HfZrO4 [I41/a], (110) surface, 5.4 Å film; HSE03; calculated energy band gap: 4.07 eV
rhombohedral perovskite AlBiO3(11-20), 10.8-Å-thick slab; GGA-PBEsol; calculated energy band gap: 2.34 eV
AsCl3I3Sb [P3]; PBE+D3(BJ); calculated energy band gap: 2.41 eV
Si3Sn(100) [Pmn21], 4.0 Å slab, dangling bonds saturated with H; HSE06@PBE; calculated energy band gap: 2.67 eV
Si5Sn(010) [Imm2], 11.9 Å slab, dangling bonds saturated with H; HSE06@PBE; calculated energy band gap: 1.23 eV
C [Fd-3m], (111) surface, 12.3 Å film, hydrogen-capped; HSE; calculated energy band gap: 3.32 eV; vs measured: bulk C (diamond, Fd-3m): band gap 5.47 eV (300 K)
AlP, (110) slab, ~10 Å thick; GGA-PBE; calculated energy band gap: 1.00 eV
NiPdTe4(010) [C2/m], 8.0-Å-thick slab; GGA-PBEsol; calculated energy band gap: 0.00 eV
rock-salt ClLi [Fm-3m]; PBE0; calculated energy band gap: 8.69 eV; vs measured: band gap 9.4 eV
AlOCl [Pmmn], sheet, 2 layers; HSE06@PBE; calculated energy band gap: 7.47 eV
Bi3SbTe6 [Cm], 2D sheet, 2 layers thick; PBE0@PBE; calculated energy band gap: 1.27 eV
InAl2AsSb2 [P3m1], (11-20) surface, 8.7 Å film; r²SCAN; calculated energy band gap: 1.13 eV